DFT results

LDA run on ilmenite-type MgSnO3 finished: enthalpy of formation = -2.45 eV per atom
PET-OMAD-S (machine-learned potential) run on NaHClBr (space group Cm) (remark: without LO-TO splitting) finished: highest phonon wavenumber at q = 0 (without LO–TO splitting) = 1242 cm-1
PBEsol run on Mg2AgZn2Hg (space group C2/m, #12), (001) biaxial strain, ε_∥ = +2.25%, ε_⊥ = 0 (remark: doubtful) finished: strain energy per atom = 10.00 meV/atom
PET-MAD-S 1.6 (machine-learned potential) run on CuIn3P2Te2 (space group P-4m2, #115) (remark: without LO-TO splitting) finished: highest phonon wavenumber at q = 0 (without LO–TO splitting) = 304 cm-1
r2SCAN run on NiPt (space group R-3m, #166), biaxially strained by +0.75% in the (10-10) plane finished: average DOS within approximately ±0.2 eV of the Fermi level = 0.608 states/eV per atom, average band velocity magnitude at E_F = 5.512 10⁵ m/s, spin polarization around the Fermi energy = -40.83 %, highest spin moment of any atom = 0.994 μ_B, strain energy per atom = 1.791 meV/atom, avg. in-plane stress (+ = tension) = 2.791 GPa; vs experiment: unstrained Ni0.5Pt0.5 (alloy, Fm-3m): ordered moment 0.28 μB (for Ni, magnetic diffuse neutron scattering)
PBEsol run on TiVSi (space group P4/nmm, #129) finished: lowest zone-center optical phonon frequency (negative if imaginary) = 164.8 cm-1
PBEsol run on Ga4AlN2P3 (space group R3m, #160) finished: cell volume per atom = 16.5 Å3/atom
MACE-MPA-0 (machine-learned potential) run on Fe4HfSi3 (space group P4/mmm) finished: lowest zone-center optical phonon frequency (negative if imaginary) = 150.4 cm-1